Calculated properties

With DFT (r2SCAN), we obtain for BaAg2SnSe4 in I222 a formation energy per atom of -0.88 eV atom⁻¹.
With hybrid DFT (HSE06), we obtain for LiSrInP2 in I-4m2 a total magnetic moment per atom of 0.00 Bohr magnetons per atom.
Calculations on Ni3Zn2Al in P4/mmm with DFT (r2SCAN) yield a calculated density of 7.94 g/cm³, a formation energy with respect to competing phases of 3 meV per atom, a cohesive energy of the solid of 3.81 eV atom⁻¹ and a N(EF) of 0.45 per eV per atom.
Measurements on Cr2O3 (trigonal, R-3c) find a formation enthalpy of -1141 kJ/mol. With r2SCAN+U, we obtain for Cr2O3 in R32 a formation energy per atom of -2.30 eV atom⁻¹.
Measurements on SrSeO4 (P21/c) find a volume of 14.52 Å³/atom (diffraction). With DFT (PBE), we obtain for SrSeO4 in I41/a a mean atomic volume of 14.5 A^3/atom.
Calculations on Y(BH4)Br2 in I222 with derived from G0W0 with the Bethe-Salpeter equation (from r2SCAN) yield a calculated abs(Eg,opt − 4.4 eV) of 0.38 eV.
With DFT (r2SCAN), we obtain for VCoP in Pnma (spin polarisation off) a calculated density of 6.97 g/cm³, a cohesive energy of the solid of 5.07 eV atom⁻¹ and a N(EF) of 0.833 per eV per atom.
With DFT (r2SCAN), we obtain for MnSiB in Cmcm (no spin) a bulk elastic modulus of 237 GPa.
With DFT (PBE), we obtain for LiScPdSn in F-43m a formation energy per atom of -0.79 eV atom⁻¹.
Measurements on CsAgCl2 (Cmcm) find a volume of 29.84 Å³/atom (diffraction). With DFT (r2SCAN), we obtain for CsAgCl2 in C2/c a mean atomic volume of 32.5 A^3/atom.
With DFT (r2SCAN), we obtain for TiNiH in Pmma a formation energy per atom of -0.38 eV atom⁻¹.
With DFT (PBE), we obtain for Fe2MoO6 in P42/mmc a max. atomic moment of 3.14 μ_B, a magnetization of 0.00 T and a min(E_non-FM) − EFM of -326.8 meV per magnetic atom.
Calculations on RbAu2TaTe4 in P2 with DFT (r2SCAN) yield a formation energy per atom of -0.51 eV atom⁻¹.
Calculations on MgCr2B6 in Immm with DFT (r2SCAN) yield a formation energy per atom of -0.24 eV atom⁻¹.
Calculations on La2Pt2Sb in P4/mbm with DFT (r2SCAN) yield a mean atomic volume of 24.8 A^3/atom.
Calculations on CsAs3F10 in Cm (compare: mixture) with RPBE yield a GGA-RPBE atomic volume of 27.06 A^3/atom and a RPBE formation energy of -2.216 eV atom⁻¹.